DFT (r2SCAN) gives SrCu2O2 (space group I4_1/amd) a direction-averaged hole mass mh (harmonic mean) of 0.781 m0.
HISS predicts that an isolated sheet of NiO2 has a computed band gap of 3.78 eV.
r2SCAN+rVV10 gives NbWGa (space group I4mm) (remark: doubtful: it includes the strain energy of another functional's geometry) a ΔHf of -0.10 eV/atom.
DFT-PBEsol predicts that LuGe (space group Cmcm) has a computed band gap of 0.00 eV.
DFT-PBEsol gives Ce2O3 (space group P-3m1) a net magnetization of 0.40 μB/atom.
rMS-RPBEl gives TiCd (space group P4/nmm) a DOS near EF (about ±0.4 eV) of 0.681 states/eV per atom.
DFT (r2SCAN) predicts that CsBrCl2 (space group R-3m) (remark: doubtful) has a direction-averaged hole mass mh (harmonic mean) of 2.276 m0.
hybrid DFT (HSE06) predicts that Ca2Pd4SnGeSi2 (space group P4mm) (2 + 2 superlattice) has a cell volume per atom of 19.0 Å^3/atom.
SOGGA gives AgNiIn2 (space group P-6m2) a DOS near EF (about ±0.4 eV) of 0.492 states/eV per atom.
DFT (LDA) predicts that an isolated sheet of Te2Se (remark: doubtful) has an ionisation energy of 5.78 eV.
hybrid DFT (HSE06) predicts that Rh2BiSbS2 (space group P2_1) (4/4 SL) has a ΔHf of -0.69 eV/atom.
DFT (r2SCAN) gives LaFe2Sn2 (space group I4/mmm) a cell volume per atom of 22.1 Å^3/atom.
PET-OMAD-S (machine-learned potential) gives Cu2Sn (space group Pnma) a cell volume per atom of 15.6 Å^3/atom.
DFT-PBEsol gives HfZrSiGeSe8 (space group P2) (2/2 SL) a cell volume per atom of 22.0 Å^3/atom.
SevenNet-0 (machine-learned potential) gives NiSi2 (space group Fm-3m) a polycrystalline longitudinal sound velocity of 6.138 km s⁻¹, a polycrystalline transverse sound velocity of 2.177 km s⁻¹ and an elastic Debye temperature θD of 310.1 K.
r2SCAN+rVV10 gives an isolated sheet of PbAt2 (two monolayers stacked with a 180° twist, astatine above astatine) an electron affinity (EA) of 3.77 eV.
DFT (r2SCAN) gives MgSnPAs (space group Cc) a me* of 0.13 m0.
MACE-MPA-0 (machine-learned potential) gives anatase-type SnO2 a cell volume per atom of 14.1 Å^3/atom. In experiments on SnO2 (P42/mnm), the volume is 11.91 Å³/atom (diffraction).
revTPSS gives Rb2CaMgSb2 (space group P-4m2) a ΔHf of -0.72 eV/atom.
DFT-PBEsol gives HfPtCo4 (space group F-43m) a cell volume per atom of 12.5 Å^3/atom.
PBEsol+SOC predicts that Rh6CoNi (space group P4/mmm) (1/1 SL) has a DOS near EF (about ±0.4 eV) of 1.476 states/eV per atom, a largest on-site spin moment of 1.783 μ_B and a maximum on-site orbital magnetic moment (absolute value) of 0.074 μ_B.
DFT (r2SCAN) gives TaAs2 (space group C2/m) a computed band gap of 0.00 eV.
PET-MAD-S 1.6+D3(BJ) (machine-learned potential) gives Sr4CuAuBi2 (space group P4/mmm) (1/1 SL) a cell volume per atom of 30.8 Å^3/atom.
OFR2 predicts that Ca2Cu3Ga (space group R-3m) has a DOS near EF (about ±0.4 eV) of 0.490 states/eV per atom.
HISS gives Zr2PtCo3Si2Ge2 (space group Pmm2) (1/1 SL) a cell volume per atom of 14.1 Å^3/atom.
DFT (LDA) predicts that Sc4Te2SeS (space group R3m) (1/1 SL) has a DOS near EF (about ±0.4 eV) of 0.448 states/eV per atom.
DD-RSH-CAM gives KNaNb2O6 (space group P4mm) (1/1 SL) a median of the optical transition energies of 8.591 eV.
DFT (r2SCAN) gives RbZnP (space group P6_3/mmc) (remark: doubtful) a me* of 0.19 m0.
AM05 gives Cu3Ti-type Cu3Sn a DOS near EF (about ±0.4 eV) of 0.266 states/eV per atom.
LAK gives Al2AsP (space group P-6m2) (1/1 SL) a ΔHf of -0.24 eV/atom.
LAK predicts that ZrTaV2GeSi (space group P4mm) (1/1 SL) (remark: doubtful: it includes the strain energy of another functional's geometry) has a ΔHf of -0.61 eV/atom.
DFT-PBEsol gives monoclinic CoGe a cell volume per atom of 12.8 Å^3/atom.